DFT results

* AlInSc3N5 (C2/m, #12): WC (remark: doubtful: it includes the strain energy of another functional's geometry) E_f -1.40 eV per atom
* Si2N2O (Cmc21): PBEsol E_f -1.77 eV per atom [expt.: formation enthalpy = -888 kJ/mol (powder, 298.15 K, Knudsen-cell mass spectrometry)]